With SevenNet-0 (machine-learned potential), we obtain for ordered Sn₀.₆Si₀.₄ in Cm (remark: without LO-TO splitting) a highest-frequency Γ mode without LO–TO splitting of 419 cm-1.
Calculations on Ca2 Pb1 Sn5 in Pmmm with GGA-PBEsol yield a longest Sn–X distance (X = first-shell neighbor) of 3.371 Å.
Calculations on V1 W1 in I4₁/amd with GGA-PBE (remark: doubtful) yield a N(E) within ~0.4 eV of EF of 0.862 states/eV per atom.
Calculations on ordered Mg₀.₅Zn₀.₅FeF₅ in C2 with r²SCAN (remark: not the ground state) yield a net spin moment of 0.71 μB per atom.
Calculations on Ni3 Sn4 in C2/m (-1% uniaxial strain along [010]) with GGA-PBE yield a calculated energy band gap of 0.00 eV. Experiment gives unstrained Ni3 Sn4 (C2/m) a band gap of 0 eV (metallic, no gap).
Calculations on ordered Sc₀.₆₂₅In₀.₃₇₅N in Pmm2 (+2.4% uniaxial strain along [010], other dimensions held) with r²SCAN (remark: doubtful) yield a mh* (harmonic average over directions) of 0.621 m₀.
Calculations on Ca1 Co4 Si4 Zr1 in C2/m (-1.5% uniaxial strain along [010]) with GGA-PBEsol yield a V/N of 13.7 A^3/atom.
Calculations on BaSO4 in Cmcm with HSE06@PBE yield a calculated energy band gap of 7.54 eV.
With LDA, we obtain for Mo1 Re1 S4 in P6̄m2 (remark: doubtful: it includes the strain energy of another functional's geometry) an E_form of -0.76 eV per atom.
Calculations on In2GaN2Sb in Imm2 with r²SCAN yield a V/N of 19.0 A^3/atom.
With r²SCAN, we obtain for RhGe in F-43m a V/N of 20.2 A^3/atom. Experimentally, RhGe (Pnma) has a volume of 15.01 Å³/atom (diffraction).
Calculations on LaMnCu in Imma with AM05 (remark: not the ground state) yield a net spin moment of 0.94 μB per atom.
Calculations on hexagonal boron nitride (-0.8% uniaxial strain along [11-20]) with rev-vdW-DF2 yield a unit-cell edge length c of 6.545 Å, a density of 2.323 g/cm^3, a mean nearest-neighbour (NN) spacing of 1.443 Å, a distance from boron to the closest atom in its first coordination shell of 1.443 Å, a longest B–X distance (X = first-shell neighbor) of 1.449 Å and an average transverse strain of 0.068 %. As measured, unstrained BN (hexagonal (h-BN), P63/mmc) has a = 2.504, c = 6.666 Å. As measured, unstrained BN (hexagonal, P63/mmc) has a density of 2.29 g/cm³ (specific gravity, displacement).
Calculations on Bi1 Ga1 S3 in P2₁/m with AM05 yield a me* of 0.39 m₀.
With rev-vdW-DF2, we obtain for CdI2-type hafnium(IV) selenide (-4.5% biaxial strain in the (0001) plane, other dimensions held) an E(ε) − E(0) of 50.01 meV atom⁻¹ and a half-trace of the in-plane stress tensor (compression negative) of -7.412 GPa.
With HSE06@PBE, we obtain for a sheet of MoW3S2Se6 (+1.5% biaxial strain in its plane) (remark: doubtful) a conduction band minimum below the vacuum level of 3.46 eV.